Simulation summary

Crystal, Space group, Theory, Average volume per atom [Å^3/atom], experiment
RbLiO, Pnma, HSE06, 17, volume 17.11 Å³/atom (diffraction)
Nb2Ir5Pd, P4/mmm, r2SCAN, 15, -
Na2C2, P4_2/mnm, r2SCAN, 19, Na2C2 (I41/acd): volume 18.29 Å³/atom (diffraction)
Al3BN4, Pm, r2SCAN, 9, -
Sr3Co2O5Br2, Imm2, r²SCAN+U+rVV10, 16, -
KCuS, P4/nmm, r2SCAN, 20, -
Mn3Fe9B2P4, P-62m, PBE, 11, -
La2MnO4, Cmce, r²SCAN+U, 15, -
LiMgBO3, P-1, HSE06, 10, -
InTaF6, R-3, r2SCAN, 16, -
KV2H5, C2/m, r2SCAN, 13, -
CuSi2N3, Cmc2_1, r²SCANh, 10, -
LiNi2FeO4, P2/m, r²SCAN+U, 9, -
normal spinel MgIn2O4, -, PBE, 13, -
TlScAlF7, P-1, r²SCAN+rVV10, 14, -
ZnMnO2, Pna2_1, PBE+U, 13, -
Tm2HfO4Br2, Ccce, PBE, 19, -
Ba2Cd17, R-3m, r2SCAN, 24, -
Co2Pa2O7, Fd-3m, r²SCAN+U, 13, -
TaIr7, Fmmm, r2SCAN, 15, -
KCoVO4, I-4, r²SCAN+U, 18, -
LuGaWO6, P312, r2SCAN, 12, -
Fe4O5, Cmcm, r2SCAN, 10, volume 9.94 Å³/atom (diffraction)
U5IrSb3, P6_3/mcm, PBE, 25, -
BaCu3Au2, P6/mmm, r2SCAN, 19, -
Pd3Tl, Pm-3m, r2SCAN, 17, Pd3Tl (I4/mmm): volume 16.11 Å³/atom (diffraction)
Mn2SbO6, P4_2/mnm, r2SCAN, 10, -
ordered PbTe0.5Se0.5, R-3m, r²SCAN+rVV10, 31, -
CaNH, Cmcm, PBE, 13, -
Hf3Pb, Pm-3m, r2SCAN, 22, -
Pb2LuSbO6, R3, r²SCAN+rVV10, 14, -
AlMoO4, C2/m, r²SCAN+U, 12, -